Calculations on CrMnTe2 [Pmma] (started as Pmma) with HSEsol yield a theoretical VBM–CBM gap of 0.00 eV. With DFT-r2SCAN, we obtain for Na2NiTiO4 [No. 10] a magnetization M of 0.25 μB per atom. With DFT-r2SCAN, we obtain for MnPtNi2 [No. 166] (remark: not the ground state) a magnetization M of 1.32 μB per atom. With SevenNet-0 (machine-learned potential), we obtain for FeB-type HfSi [No. 62] (biaxially strained by +1% in the (001) plane) an E_strained − E_unstrained of 2.810 meV per atom and an average in-plane normal stress (+ tensile, − compressive) of 2.577 GPa. With PET-OMAD-S (machine-learned potential), we obtain for PbTi2HfS6 [No. 123] a formation energy of -0.82 eV/atom. With DFT-PBE, we obtain for InGaTe3 [P63/mmc] a K_0 of 39 GPa. Calculations on In6PAs4Sb [No. 6] (biaxially strained by -2% in the (001) plane) with PET-OMAD-S+D3(BJ) (machine-learned potential) yield an E_strained − E_unstrained of 7.804 meV per atom and an average in-plane normal stress (+ tensile, − compressive) of -2.302 GPa. Calculations on Ta3W3N4 [P4mm] with r2SCAN+rVV10 yield a DOS near E_F (about ±0.2 eV) of 0.271 states/eV per atom. Experiment gives RuSi (P213) a band gap of 0.31 eV (activated resistivity). Calculations on FeSi-type RuSi [P213] with GW (G₀W₀@PBE) (remark: doubtful: the step to a band edge, which was taken from another method's bands, may not hold here) yield a theoretical smallest direct gap of 0.424 eV. Calculations on a sheet of ZnSiBr6 with DFT-PBE yield an ionization energy of 6.84 eV. With DFT-PBE, we obtain for ordered K3OBr0.5I0.5 [No. 123] a volume per atom of 30.3 Å^3/atom. With rigid-ion Morse (force field), we obtain for MgZnO2 [R3m] (-0.75% biaxial strain in the (10-10) plane) a volume per atom of 11.8 Å^3/atom.